* Cd4HgS3Te2 (space group R3m, #160): LDA V/N 27.9 Å³ per atom
* ZnGaAlS2O2 (space group C2), +2% biaxial strain in the (001) plane: PBEsol V/N 16.7 Å³ per atom
* MgAgF4 (space group P21/c): PBEsol V/N 12.5 Å³ per atom
* CsKSe (space group P4/nmm, #129): PBEsol V/N 38.1 Å³ per atom
* Zr5Al (space group Cmmm, #65): r2SCAN-L V/N 21.8 Å³ per atom
* BeZnSTe (space group R3m), -0.8% uniaxial strain along [0001]: PET-OMAD-S (machine-learned potential) V/N 20.8 Å³ per atom
* Ag2HgSiSeTe3 (space group Cm): r2SCAN+D3(BJ) V/N 29.3 Å³ per atom
* MgCrF6 (space group R-3, #148): PBEsol (remark: doubtful) V/N 12.7 Å³ per atom; vs measured: volume 12.29 Å³/atom (diffraction)
* KLiGeCl6 (space group F-43m, #216): LDA+SOC V/N 22.4 Å³ per atom
* TiRhCu (space group I4mm, #107): r2SCAN+rVV10 V/N 13.6 Å³ per atom
* GeSb2Se2Te2 (space group R-3m, #166), -1% biaxial strain parallel to (10-10): PBEsol V/N 26.0 Å³ per atom
* BaCa3O4 (space group Pm-3m): r2SCAN V/N 16.1 Å³ per atom